DFT results

PtCu2Nb (P4/mmm); LAK; volume per atom 15.1 Å^3/atom
TlHSe (P-1); N12; computed Eg 0.50 eV
CdZnP4 (Pc), strained +3% in shear between [010] and [001]; HISS; computed Eg 2.39 eV
CaMgPd2Zn (I-4m2); DFT-HSE06; mean density of states in a window of roughly ±0.2 eV centred on EF 0.324 states/eV per atom
SnSiSSe3 (P3m1); DFT (LDA) (remark: doubtful: it includes the strain energy of another functional's geometry); enthalpy of formation -0.35 eV per atom
InAl3N4 (Amm2), -0.8% uniaxial strain along [100]; DFT-r2SCAN; longest Al bond length in the first coordination shell 1.977 Å; ⟨ε⊥⟩ 0.200 %
RbLiCdS2 (I-4m2); DFT-PBEsol (remark: without LO-TO splitting); highest optical phonon frequency at Γ 339 1/cm
CaHfN2 (I41/amd); DFT-r2SCAN (remark: doubtful: the gap is so narrow that the bands may be inverted); electron effective mass 0.15 mₑ
Bi2Cd2Ra (P-3m1); DFT-PBEsol (remark: without LO-TO splitting); highest optical phonon frequency at Γ 113 1/cm
ScIn2AlN4 (R-3m); DD-PBE0; computed lowest direct band-gap energy E_dir 2.721 eV
Cd2Ru (I4/mcm); GAM; enthalpy of formation 0.39 eV per atom
Sc2MgCAs (P4/mmm); SCAN; mean density of states in a window of roughly ±0.2 eV centred on EF 0.356 states/eV per atom
Zn5S2Te3 (R3m); Stillinger-Weber (force field); compression modulus 88 GPa
LiNbO3-type MgTiO3 (R3c), -1% uniaxial strain along [11-20]; TASK; computed lowest direct band-gap energy E_dir 4.507 eV; vs expt.: unstrained MgTiO3 (R-3): band gap = 3.7 eV (298 K)
Mg3HgS4 (R3m); PET-MAD-S 1.6+D3(BJ) (machine-learned potential); wavenumber of the lowest-lying optical phonon at the Brillouin zone centre (negative if imaginary) 31.51 1/cm
In2S3 (Pbcn); DFT-r2SCAN (remark: without LO-TO splitting); highest optical phonon frequency at Γ 360 1/cm; vs expt.: In2S3 (tetragonal defect spinel, I41/amd): highest zone-centre phonon = 367 cm⁻¹ (Raman scattering)
MoTiSi4C6 (Pmm2); WC; mean density of states in a window of roughly ±0.4 eV centred on EF 0.243 states/eV per atom
Al3Ga2In2Sb7 (R3m); DFT-r2SCAN; computed Eg 0.22 eV
InGaSb2 (P3m1); AM05 (remark: doubtful: it includes the strain energy of another functional's geometry); enthalpy of formation -0.10 eV per atom
chalcopyrite CuBS2, (100) plane strained biaxially by +0.75%; DFT-r2SCAN (remark: without LO-TO splitting); highest optical phonon frequency at Γ 647 1/cm
PtIrCa2N2 (Pmmm); DFT-r2SCAN (remark: doubtful); electron-phonon coupling constant λ 0.132; 300 K electron mean free path 30.32 nm
Al2GaIn3As6 (P-4m2), keeping the In3GaAl2Sb6 lattice; PBE0+SOC (remark: doubtful: the k-mesh, or the interpolation on it, may be too coarse); computed Eg 0.58 eV
AuTa (P4/nmm), 2:2 superlattice; SCAN; mean density of states in a window of roughly ±0.4 eV centred on EF 0.747 states/eV per atom
4H-Ge, uniaxially strained by -2.4% along [11-20]; SG4; computed Eg 0.00 eV
Y2SeH4 (R-3m), keeping the Y2SH4 lattice; HSEsol; computed lowest direct band-gap energy E_dir 2.012 eV
ZnAlCu2Mg8 (P422); optB86b-vdW (remark: doubtful: it includes the strain energy of another functional's geometry); enthalpy of formation -0.07 eV per atom
InPdTiLi (F-43m); DFT-r2SCAN; average κL at 300 K 8.918 W m-1 K-1; directionally averaged lattice thermal conductivity at 300 K without isotope scattering 9.153 W m-1 K-1
AgZnPO4 (I-4), -1.6% biaxial strain in the (001) plane; SevenNet-0 (machine-learned potential); volume per atom 14.7 Å^3/atom; vs expt.: unstrained AgZnPO4 (P21/c): volume = 14.08 Å³/atom (296 K, diffraction)
SnMg4SiO8 (I-4); r²SCAN+D3(BJ)-ATM (remark: without LO-TO splitting); highest optical phonon frequency at Γ 877 1/cm
SnGeO4 (Pmmm), uniaxially strained by +1.5% along [100]; DFT-HSE06; a-axis length 3.077 Å; unit-cell parameter b 6.454 Å; unit cell dimension c 6.495 Å; mass per unit volume 6.574 g/cm^3; mean nearest-neighbour distance 1.945 Å; minimum first-shell coordination distance d_min of Sn 1.977 Å
Mg2SO (Cmmm), strained +3.6% in shear between [010] and [100]; DFT-PBEsol; computed lowest direct band-gap energy E_dir 2.053 eV
FeCo2Si (Fm-3m), (001) plane strained biaxially by +1.5%; DFT-r2SCAN; volume per atom 11.2 Å^3/atom